Crystal	Symmetry	System	Functional	Volume [Å³ per atom]	experiment
Zn3Pt4Mg	I4/mmm	(100) biaxial strain, ε = -2.4%	SOGGA	14	-
powellite (MoCaO4)	-	at 2 GPa	HSE06	13	MoCaO4 (I41/a) at ambient pressure: volume 12.98 Å³/atom (diffraction)
tetragonal perovskite HfSrO3	-	[110] axis strained uniaxially by -1.5%	LDA	13	-
CuRhF6	P-31c	-	r2SCAN	11	-
Sn2Nb3	P4/mbm	-	r2SCAN	20	-
ZnMgSc6O2	Fm-3m	(110) biaxial strain, ε = -0.8%	PET-OMat-S (machine-learned potential)	17	-
MnBeS2	I-42d	-	WC	17	-
Al6NP4As	P3m1	at 2 GPa	CHGNet 0.3.0 (machine-learned potential)	19	-